First-principles data

CH4N2Te (#62) was studied in HSE06+D3, where its computed minimum direct energy gap equals 3.735 eV.

Pb5SnS5Se (Pm) (+1% uniaxial strain along [100]) was studied in HSE06, where its computed minimum direct energy gap equals 0.692 eV.

Within HSE06, Ca6SnSiNF (#216) is found to have a computed minimum direct energy gap of 0.649 eV.

Within HSE06, RbMg4Bi3 (#123) is found to have a computed minimum direct energy gap of 1.073 eV and a hole eff. mass (directional harmonic avg.) of 0.445 m_e.

Within HSE06+D3(BJ), 3R-molybdenum diselenide is found to have a computed minimum direct energy gap of 2.113 eV. Experiment gives MoSe2 (P63/mmc) a smallest direct gap of 1.54 eV (spectroscopic ellipsometry).

Cd5ZnS2Te4 (Cm) (+3% biaxial strain in the (001) plane, other dimensions held) was studied in MN15, where its computed minimum direct energy gap equals 2.044 eV.

Within PBEsol, Ba6SnO8 (#225) is found to have a computed minimum direct energy gap of 1.557 eV.

Within HSE06, Cd2Be3Te5 (#119) is found to have a computed minimum direct energy gap of 2.523 eV and a hole eff. mass (directional harmonic avg.) of 0.290 m_e.